Co7Ir (Fm-3m); r2SCAN meta-GGA; volume: 11.5 Å³ per atom
YPd2P2 (I4/mmm); r2SCAN meta-GGA; volume: 16.5 Å³ per atom
IrS2 (Pnma); r2SCAN meta-GGA; volume: 16.8 Å³ per atom [experiment: volume 16.54 Å³/atom (diffraction)]
ZrW2 (Fd-3m); r2SCAN meta-GGA; volume: 18.5 Å³ per atom [experiment: volume 18.40 Å³/atom (diffraction)]